sodium manganese(III) oxide (P2/c, No. 13) was studied in GGA-PBEsol, where its shortest distance from Na to its first shell of neighbours equals 2.326 Å and its longest distance from Na to its first shell of neighbours equals 2.409 Å.

BiVSe4 (Cmmm) was studied in MACE-MPA-0 (machine-learned potential), where its energy of formation equals -0.28 eV per atom.

Within PET-MAD-S 1.6 (machine-learned potential), TiPdAgGa (F-43m, No. 216) is found to have an energy of formation of -0.28 eV per atom.

AsI3 (R-3) was studied in GLLB-SC, where its hole mass (harmonic mean over directions) equals 1.454 m_e.

Within GGA-PBEsol, Zr3Sn (Fm-3m, No. 225) (+1.5% uniaxial strain along [111]) is found to have a lattice constant a of 7.007 Å, a density of 7.579 g/cm³, a mean distance to the nearest neighbour of 3.018 Å, a shortest distance from Sn to its first shell of neighbours of 3.026 Å, a longest distance from Sn to its first shell of neighbours of 3.057 Å and a mean transverse strain of -0.421 %.

Within GLLB-SC, Cd2ZnSe3 (I-4m2, No. 119) (-3% biaxial strain in the (001) plane) is found to have a hole mass (harmonic mean over directions) of 0.233 m_e.

Nb3Sb (Pm-3n, No. 223) (-1% biaxial strain in the (111) plane) was studied in r2SCAN meta-GGA, where its volume equals 18.2 Å³ per atom. Measurements on unstrained Nb3Sb (Pm-3n) find a volume of 18.24 Å³/atom (diffraction).

InAsAl2N4 (P-42m) was studied in GGA-PBEsol, where its density equals 4.897 g/cm³, its mean distance to the nearest neighbour equals 1.972 Å, its lattice constant a equals 4.616 Å, its lattice constant c equals 4.771 Å and its mean distance from the As site to its 4 nearest neighbours equals 2.128 Å.

Ga4AlAs5 (Cm) was studied in PET-OMat-S+D3(BJ) (machine-learned potential) (remark: without LO-TO splitting), where its top optical phonon equals 364 cm⁻¹.

Co2Si-type dinickel germanide was studied in GGA-PBE, where its volume equals 12.0 Å³ per atom.

A sheet of SbBiSe2Te was studied in GGA-PBE (remark: doubtful), where its ionization potential equals 5.02 eV.

A two-dimensional crystal of PbTiBr6 (+1.6% uniaxial strain along a shortest lattice vector) was studied in HSE06 hybrid DFT, where its computed smallest direct gap equals 2.389 eV.

Lu3ZrP4 (Pm-3m, No. 221) was studied in PET-OMAD-S (machine-learned potential), where its bulk modulus equals 88 GPa.

Hg3S2Te (P3m1, No. 156) was studied in SevenNet-0 (machine-learned potential), where its energy of formation equals -0.13 eV per atom.

AlBNP (P3m1, No. 156) (+2% biaxial strain in the (0001) plane) was studied in PW91 (remark: without LO-TO splitting), where its top optical phonon equals 816 cm⁻¹.

Within r²SCAN+D3(BJ), YPaO4 (I4_1/amd, No. 141) (+4.5% biaxial strain in the (001) plane, other dimensions held) (remark: without LO-TO splitting) is found to have a top optical phonon of 617 cm⁻¹.